rev-vdW-DF2 predicts that orthorhombic ClCrS [Pmmn] has a cell length a of 3.427 Å, a unit-cell parameter b of 4.728 Å, a lattice constant c of 7.320 Å, a mass density of 3.346 g/cm³ and an average nearest-neighbour interatomic distance of 2.363 Å.

r²SCAN+D3(BJ) gives Nb2MoWS6Se2 [P1] (-1% biaxial strain in the (001) plane) a cell length a of 6.345 Å, a unit-cell parameter b of 6.516 Å, a lattice constant c of 6.583 Å, a mass density of 5.994 g/cm³, an average nearest-neighbour interatomic distance of 2.434 Å and a shortest Nb–neighbor distance in the first coordination shell of 2.436 Å.

r²SCAN+D3(BJ) gives TaW3Se8 [Pmm2] (-0.8% biaxial strain in the (010) plane) a cell length a of 3.313 Å, a unit-cell parameter b of 13.00 Å, a lattice constant c of 5.740 Å, a mass density of 9.165 g/cm³, an average nearest-neighbour interatomic distance of 2.534 Å and a shortest W–neighbor distance in the first coordination shell of 2.526 Å.

HSE06+D3 gives triclinic C13H12N2O2 [P-1] ((001)-plane biaxial strain: +0.8%) a cell length a of 6.691 Å, a unit-cell parameter b of 9.049 Å, a lattice constant c of 10.50 Å, a mass density of 1.369 g/cm³, an average nearest-neighbour interatomic distance of 1.149 Å and a shortest C–neighbor distance in the first coordination shell of 1.081 Å. As measured, C13H12N2O2 (P-1) has a = 6.737, b = 9.515, c = 10.495 Å (single crystal, 298 K, single-crystal X-ray diffraction, on the paper's own axes).

r2SCAN meta-GGA gives orthorhombic BaCu3O4 [Cmmm] ([100] axis strained uniaxially by -0.75%) a cell length a of 5.476 Å. Experimentally, BaCu3O4 (Cmmm) has a = 5.5, b = 10.98, c = 3.92 Å (diffraction, on the paper's own axes).

r²SCAN+D3(BJ) predicts that monoclinic S3Se2TeZr3 [Cm] ((001)-plane biaxial strain: -1.5%) has a cell length a of 19.20 Å, a unit-cell parameter b of 3.704 Å, a lattice constant c of 6.293 Å, a mass density of 4.869 g/cm³, an average nearest-neighbour interatomic distance of 2.605 Å and a shortest Se–neighbor distance in the first coordination shell of 2.652 Å.

r2SCAN meta-GGA gives Au2AgIn2Sn [R3m] (-1.2% biaxial strain in the (0001) plane) a cell length a of 4.549 Å, a lattice constant c of 22.95 Å, a mass density of 10.29 g/cm³, an average nearest-neighbour interatomic distance of 2.782 Å, a shortest Sn–neighbor distance in the first coordination shell of 2.783 Å and a longest Sn bond length in the first coordination shell of 3.347 Å.

HSE06+D3 predicts that ZrS3 [Cmcm] (+0.5% uniaxial strain along [001]) has a cell length a of 5.115 Å, a unit-cell parameter b of 18.50 Å, a lattice constant c of 3.639 Å, a mass density of 3.615 g/cm³, an average nearest-neighbour interatomic distance of 2.324 Å and a shortest Zr–neighbor distance in the first coordination shell of 2.599 Å. Measurements on unstrained ZrS3 (P21/m) find a density of 3.82 g/cm³.

r2SCAN meta-GGA gives orthorhombic Al4MgO8Zn [Amm2] a cell length a of 9.422 Å, a unit-cell parameter b of 2.775 Å, a lattice constant c of 9.173 Å, a mass density of 4.509 g/cm³ and an average nearest-neighbour interatomic distance of 1.901 Å.

r2SCAN meta-GGA predicts that trigonal Al5InN6 [P3m1] ((0001)-plane biaxial strain: -2%) has a cell length a of 3.105 Å, a lattice constant c of 15.62 Å, a mass density of 4.250 g/cm³, an average nearest-neighbour interatomic distance of 1.895 Å, a shortest In–neighbor distance in the first coordination shell of 2.051 Å and a longest In bond length in the first coordination shell of 2.184 Å.

r2SCAN meta-GGA predicts that orthorhombic CGeSi5Sn [P222] ([001] axis strained uniaxially by -3%) has a cell length a of 5.314 Å, a unit-cell parameter b of 5.403 Å, a lattice constant c of 5.222 Å, a mass density of 3.808 g/cm³, an average nearest-neighbour interatomic distance of 2.166 Å and a shortest Si–neighbor distance in the first coordination shell of 2.019 Å.

r2SCAN meta-GGA gives orthorhombic AlBi2Ga [Pmm2] ((001)-plane biaxial strain: -1.5%) a cell length a of 4.441 Å, a unit-cell parameter b of 4.441 Å, a lattice constant c of 19.26 Å, a mass density of 6.749 g/cm³, an average nearest-neighbour interatomic distance of 2.739 Å and a shortest Ga–neighbor distance in the first coordination shell of 2.736 Å.

r²SCAN+D3(BJ) predicts that tetragonal CSe2 [P4_2/mnm] (3 GPa) (remark: doubtful) has a cell length a of 5.045 Å, a lattice constant c of 5.654 Å and a volumetric change of -22.60 %.

r2SCAN meta-GGA predicts that monoclinic Cd2MgS2Se4Zn3 [Cm] has a cell length a of 21.35 Å, a unit-cell parameter b of 4.056 Å, a lattice constant c of 6.683 Å, a mass density of 4.737 g/cm³, an average nearest-neighbour interatomic distance of 2.449 Å and an angle between the a and c axes of the conventional cell of 90.12 degrees.

HSE06+D3 gives C5FeO5 [C2/c] (at 2 GPa) a cell length a of 11.23 Å, a unit-cell parameter b of 6.463 Å, a lattice constant c of 8.845 Å, a mass density of 2.136 g/cm³, an average nearest-neighbour interatomic distance of 1.201 Å and a shortest Fe–neighbor distance in the first coordination shell of 1.773 Å. In experiments on C5FeO5 (C2/c), a = 11.71, b = 6.8, c = 9.28 Å (X-ray diffraction, on the paper's own axes).

r2SCAN meta-GGA predicts that rhombohedral As6GaIn6Sb [R3m] has a cell length a of 4.323 Å, a lattice constant c of 74.33 Å, a mass density of 5.508 g/cm³, an average nearest-neighbour interatomic distance of 2.635 Å, a shortest In–neighbor distance in the first coordination shell of 2.629 Å and a longest In bond length in the first coordination shell of 2.746 Å.

DFT (PBEsol) gives cubic Co2Ta [Fd-3m] a cell length a of 6.643 Å, a mass density of 13.54 g/cm³, an average nearest-neighbour interatomic distance of 2.484 Å, a shortest Co–neighbor distance in the first coordination shell of 2.349 Å and a longest Co bond length in the first coordination shell of 2.349 Å. Measurements on it find a = 6.72 Å (β, C15 Cu2Mg type, high-temperature phase). Measurements on Co2Ta (α, MgZn2 type, P63/mmc) find a density of 12.73 g/cm³ (X-ray density, X-ray diffraction).

r²SCAN+D3(BJ) gives rhombohedral Bi2MgTe4 [R-3m] a cell length a of 4.343 Å, a lattice constant c of 41.65 Å, a mass density of 6.975 g/cm³ and an average nearest-neighbour interatomic distance of 3.012 Å.

r2SCAN meta-GGA gives trigonal AlAs3In3N [P3m1] a cell length a of 4.040 Å, a lattice constant c of 13.34 Å, a mass density of 5.372 g/cm³ and an average nearest-neighbour interatomic distance of 2.404 Å.

HSE06 hybrid DFT gives orthorhombic GeHfO4 [Cmmm] a cell length a of 6.473 Å, a unit-cell parameter b of 6.615 Å, a lattice constant c of 3.040 Å, a mass density of 8.041 g/cm³, an average nearest-neighbour interatomic distance of 1.928 Å and a shortest O–neighbor distance in the first coordination shell of 1.878 Å.

HSE06 hybrid DFT predicts that rhombohedral NaSSeY [R3m] has a cell length a of 4.041 Å, a lattice constant c of 20.41 Å, a mass density of 3.847 g/cm³, an average nearest-neighbour interatomic distance of 2.830 Å, a shortest S–neighbor distance in the first coordination shell of 2.753 Å and a longest S bond length in the first coordination shell of 2.962 Å.

r²SCAN+D3(BJ) gives triclinic C10H6S2 [P-1] (4 GPa) a cell length a of 5.468 Å, a unit-cell parameter b of 6.891 Å, a lattice constant c of 9.155 Å, a mass density of 1.880 g/cm³, an average nearest-neighbour interatomic distance of 1.217 Å and a shortest H–neighbor distance in the first coordination shell of 1.073 Å.

r2SCAN meta-GGA predicts that monoclinic Sb6Se3Te [Pm] ((100)-plane biaxial strain: +1.2%) has a cell length a of 7.184 Å, a unit-cell parameter b of 4.228 Å, a lattice constant c of 10.46 Å, a mass density of 6.048 g/cm³, an average nearest-neighbour interatomic distance of 2.885 Å and a shortest Se–neighbor distance in the first coordination shell of 2.801 Å.

HSE06 hybrid DFT gives chalcopyrite AgGaS2 a cell length a of 5.765 Å, a lattice constant c of 10.45 Å, a mass density of 4.622 g/cm³, an average nearest-neighbour interatomic distance of 2.359 Å, a shortest Ga–neighbor distance in the first coordination shell of 2.289 Å and a longest Ga bond length in the first coordination shell of 2.289 Å. Experiment gives it a = 5.755 Å and a density of 4.702 g/cm³ (298 K).